Task: estimate the CHGNet 0.3.0 (machine-learned potential) result for trigonal Cd$_{3}$S$_{2}$Te [No. 156] (biaxially strained by -2% in the (0001) plane) (remark: without LO-TO splitting).
Answer: highest optical phonon frequency at Γ 214 cm⁻¹

Q: What does DFT (LDA) give for rock-salt ytterbium monoselenide (remark: without LO-TO splitting)?
A: The highest optical phonon frequency at Γ is 167 cm⁻¹.

Task: estimate the LAK result for zinc-blende cadmium telluride (remark: without LO-TO splitting).
Answer: highest optical phonon frequency at Γ 131 cm⁻¹
Experiment gives it a highest zone-centre phonon of 141 cm⁻¹ (Raman scattering).

Q: What does PET-OMat-S (machine-learned potential) give for cubic FeInO$_{3}$ [No. 221] (remark: without LO-TO splitting)?
A: The highest optical phonon frequency at Γ is 629 cm⁻¹.

Task: estimate the PET-MAD-S 1.6 (machine-learned potential) result for trigonal Al$_{2}$LaGe$_{2}$ [No. 164] (remark: without LO-TO splitting).
Answer: highest optical phonon frequency at Γ 296 cm⁻¹

Q: What does DFT-PBE give for a nanosheet of germanium monosulfide (remark: without LO-TO splitting)?
A: The highest optical phonon frequency at Γ is 335 cm⁻¹.

Q: What does PET-OMAD-S (machine-learned potential) give for Hg5SSe2Te2 [R3m] (remark: without LO-TO splitting)?
A: The highest optical phonon frequency at Γ is 243 cm⁻¹.

Q: What does DFT-r2SCAN give for cubic MgTa [No. 221] (remark: without LO-TO splitting)?
A: The highest optical phonon frequency at Γ is 304 cm⁻¹.